DFT results

## A15 Nb₃Ge
r2SCAN meta-GGA results
cell volume per atom: 17.0 Å³ per atom
lab value: volume 17.25 Å³/atom (diffraction)